Calculated properties

compound, symmetry, system, functional, atomic volume [Å3/atom], lab value
PbHfS3, Pnma, -0.5% uniaxial strain along [010], SevenNet-l3i5 (machine-learned potential), 24.7, unstrained PbHfS3 (Pnma): volume = 23.40 Å³/atom (diffraction)
Mn3PtTe4, #12, non-spin-polarized, DFT-LDA, 18.5, -
cubic TiS2, -, -, GFN1-xTB (tight binding), 18.8, TiS2 (C2/m): volume = 39.12 Å³/atom (diffraction)
ordered Mg0.25Cd0.5Zn0.25O, #156, -, DFT (PBEsol), 14.0, -
Y2MnCrO6, P-6m2, -, MACE-MPA-0 (machine-learned potential), 13.0, -
GeSi3O8, Pmmm, at 15 GPa, rigid-ion Morse (force field), 8.2, -
PdNiSi4, #166, external pressure of 2.5 GPa, PET-MAD-S 1.6 (machine-learned potential), 14.3, -
ordered Zr0.5Ti0.5Cu, #8, +0.5% [001] uniaxial strain, DFT (PBEsol), 15.2, -
TiIr2NiSi4, #6, -, PET-OMat-S (machine-learned potential), 14.1, -
TmFe2C2, Fddd, -, DFT (PBE), 11.0, -
L10 PdZn, #123, -, DFT (r2SCAN), 14.0, volume = 14.06 Å³/atom (diffraction)
TiAl, #129, -, DFT (PBEsol), 16.1, -